Calculated properties

Within PET-OMat-S (machine-learned potential), AlKSTe (I2₁2₁2₁) is found to have a B0 of 24 GPa.

Within PET-OMat-S (machine-learned potential), Hg₂MgSeTe₃Zn (Amm2) is found to have a B0 of 37 GPa.

BaZnIn (P-6m2) was studied in PET-OMAD-S (machine-learned potential), where its B0 equals 30 GPa.

Within MACE-MPA-0 (machine-learned potential), Al₅InN₅Sb (Cm) is found to have a B0 of 80 GPa.

CaLaMg (I4mm) was studied in SevenNet-l3i5 (machine-learned potential), where its B0 equals 27 GPa.

Se₂Te₂TiZr (C2/m) was studied in r2SCAN+D3(BJ), where its B0 equals 30 GPa.

Experiment gives ZnS (P63mc) a bulk modulus of 76 GPa (single crystal). 2H-zinc monosulfide was studied in LDA, where its B0 equals 94 GPa.

Au₃Cu₃Pt₂ (Pm) (Pm configuration, 43% heteroatomic pairs) was studied in SevenNet-0 (machine-learned potential), where its B0 equals 149 GPa.

SiGe (P63mc) was studied in HSE06, where its B0 equals 85 GPa.

V6W (R-3) was studied in PET-OMAD-S (machine-learned potential), where its B0 equals 181 GPa.

SrGaTaO5 (C2/c) was studied in MACE-MPA-0 (machine-learned potential), where its B0 equals 106 GPa.

Within SevenNet-0 (machine-learned potential), PdSi₂Zr₂ (C2/m) is found to have a B0 of 146 GPa.

Within r2SCAN, Hg₂MgO₃ (Cmc2₁) is found to have a B0 of 104 GPa.

Within MACE-MPA-0 (machine-learned potential), Co₂Fe₃Ni₂ (Imm2) is found to have a B0 of 166 GPa.

Within r2SCAN, MgMn2SSe2 (Imm2) (on the lattice of MgZn2SSe2) is found to have a B0 of 79 GPa.

SrLa2Al2Ge4 (P1) (P1 order) was studied in PET-MAD-S 1.6 (machine-learned potential), where its B0 equals 60 GPa.

Within MACE-MPA-0 (machine-learned potential), AuGaHf (P6̄2m) (fixed HfRhGa cell) is found to have a B0 of 228 GPa.

Within PBEsol, CaCuRuSi₂ (I4̄m2) is found to have a B0 of 119 GPa.

Hg₂Sb₂Zn (P3m1) was studied in PBEsol, where its B0 equals 54 GPa.

Within PBEsol, IrLiSnZr (F4̄3m) is found to have a B0 of 152 GPa.

Within SevenNet-0 (machine-learned potential), Ag3AsO4 (C2/c) is found to have a B0 of 55 GPa.

AgAu₂InSn₂ (P4̄m2) was studied in WC, where its B0 equals 82 GPa.

Within PET-OMat-S (machine-learned potential), TaRu3 (Pm-3m) (on the lattice of VRu3) is found to have a B0 of 370 GPa.

Within PBEsol, Al₂Co₂Si (P3̄m1) is found to have a B0 of 172 GPa.

Within r2SCAN, Co₂MgSi (Fm3̄m) is found to have a B0 of 188 GPa.

CsLiZnTe2 (I-4m2) was studied in PBEsol, where its B0 equals 23 GPa.

Within PBEsol, Cu₂O₅Y₂ (P4₂/m) is found to have a B0 of 160 GPa.

LiGe2P3 (Cc) was studied in PET-OMat-S (machine-learned potential), where its B0 equals 52 GPa.

Pd₄TaV₃ (P1̄) was studied in PET-OMAD-S (machine-learned potential), where its B0 equals 204 GPa.

Within MACE-MPA-0 (machine-learned potential), Hg₂SSe₄Zn₃ (R3m) is found to have a B0 of 51 GPa.

Measurements on InTe (Fm-3m) find a bulk modulus of 69.7 GPa (6-coordinate). Within PBEsol, indium(II) telluride (InTe) (Fm3̄m) is found to have a B0 of 49 GPa.

AuNaSe₂Te (C2/c) was studied in PBEsol, where its B0 equals 27 GPa.